{"formula": "spinel CuCr2S4", "xc": "PBE", "enthalpy of formation [eV per atom]": -0.65}
{"formula": "I8 Nb4 O5", "sg": "C2", "xc": "HSE06+D3", "enthalpy of formation [eV per atom]": -1.42}
{"formula": "K2Ti5O8N2", "sg": "C2/m", "xc": "r²SCAN+rVV10", "enthalpy of formation [eV per atom]": -2.81}
{"formula": "Bi1 Pd4 Sn7", "sg": "P-43m", "xc": "r²SCAN", "enthalpy of formation [eV per atom]": -0.30}
{"formula": "C2 K1 N2 Ni1 Tl1", "sg": "P4/mmm", "xc": "r²SCAN", "enthalpy of formation [eV per atom]": -0.19}
{"formula": "Br6 Cs3 Lu1", "sg": "P2_1/c", "xc": "r²SCAN+rVV10", "enthalpy of formation [eV per atom]": -2.09}
{"formula": "Mg1 S4 Si1 Sr1", "sg": "I-4", "xc": "HSEsol", "enthalpy of formation [eV per atom]": -1.48}
{"formula": "Sr1 Te4 Y2", "sg": "R-3m", "xc": "PBE", "enthalpy of formation [eV per atom]": -1.48}
{"formula": "Mn1 Mo1 O6 Te1", "sg": "P2_12_12", "xc": "r²SCAN+rVV10", "enthalpy of formation [eV per atom]": -1.81}
{"formula": "RbCuCl3", "sg": "Pbcn", "xc": "r²SCAN+rVV10", "enthalpy of formation [eV per atom]": -1.44}
{"formula": "I5 In1 Si1", "sg": "P2_1/m", "xc": "r²SCAN+rVV10", "enthalpy of formation [eV per atom]": -0.46}
{"formula": "Ba1 Cu1 Sb1", "sg": "P6_3/mmc", "xc": "r²SCAN", "enthalpy of formation [eV per atom]": -0.84}
{"formula": "Y2Tl", "sg": "P63/mmc", "xc": "r²SCAN", "enthalpy of formation [eV per atom]": -0.40}
{"formula": "K2PdS2", "sg": "Immm", "xc": "optB86b-vdW", "enthalpy of formation [eV per atom]": -1.00}
{"formula": "HoBi", "sg": "Fm-3m", "xc": "PBE", "enthalpy of formation [eV per atom]": -0.86, "experiment": "formation enthalpy -224 kJ/mol (powder, 298 K, high-temperature direct synthesis calorimetry)"}
{"formula": "La1 Li1 Te2", "sg": "I4_1/amd", "xc": "r²SCAN+rVV10", "enthalpy of formation [eV per atom]": -1.57}
{"formula": "Br6 Cs2 Sb1", "sg": "Fm-3m", "xc": "r²SCAN", "enthalpy of formation [eV per atom]": -1.32, "experiment": "Br6 Cs2 Sb1 (I41/amd): formation enthalpy -268.3 kcal/mol (298 K)"}
{"formula": "Gd1 In2 Rh1", "sg": "Cmcm", "xc": "r²SCAN", "enthalpy of formation [eV per atom]": -0.71}
{"formula": "Ca6 Pt3 Y1", "sg": "P6_3mc", "xc": "PBE", "enthalpy of formation [eV per atom]": -0.74}
{"formula": "F3 Fe2 K1 O3 Pb1", "sg": "Pmc2_1", "xc": "r²SCAN+U", "enthalpy of formation [eV per atom]": -2.18}
{"formula": "cubic Laves phase YbIr2", "xc": "PBE", "enthalpy of formation [eV per atom]": -0.61}
{"formula": "Cu1 O5 Pt1 Sr2", "sg": "Cmmm", "xc": "r²SCAN", "enthalpy of formation [eV per atom]": -1.75}
{"formula": "anti-CdI2-type Ti2O", "sg": "P-3m1", "xc": "PBE", "enthalpy of formation [eV per atom]": -1.80}
{"formula": "Ba3 N2 O6 Zr3", "sg": "P4/mmm", "xc": "r²SCAN", "enthalpy of formation [eV per atom]": -2.94}
{"formula": "RbOsO3", "sg": "R-3m", "xc": "r²SCAN", "enthalpy of formation [eV per atom]": -1.42}
{"formula": "Bi1 Cs1 F7 Lu1", "sg": "Cmcm", "xc": "r²SCAN", "enthalpy of formation [eV per atom]": -3.42}
{"formula": "LuMg2TaO6", "sg": "R3", "xc": "HSE06", "enthalpy of formation [eV per atom]": -3.08}
{"formula": "GaPO4", "sg": "C2221", "xc": "PBE", "enthalpy of formation [eV per atom]": -2.10, "experiment": "GaPO4 (trigonal, P3121): formation enthalpy -1413 kJ/mol"}
{"formula": "SiClF3", "sg": "R3m", "xc": "r²SCAN+D4", "enthalpy of formation [eV per atom]": -2.90}
{"formula": "Br1 Cl2 Ga1", "sg": "C2/m", "xc": "rev-vdW-DF2", "enthalpy of formation [eV per atom]": -1.07}
{"formula": "Ge4 La3 Pt4", "sg": "Immm", "xc": "r²SCAN", "enthalpy of formation [eV per atom]": -0.99}
{"formula": "CrS", "sg": "Cccm", "xc": "r²SCAN+rVV10", "enthalpy of formation [eV per atom]": -0.77, "experiment": "CrS (monoclinic, C2/c): formation enthalpy -155.6 kJ/mol, or -0.8063 eV/atom (298 K)"}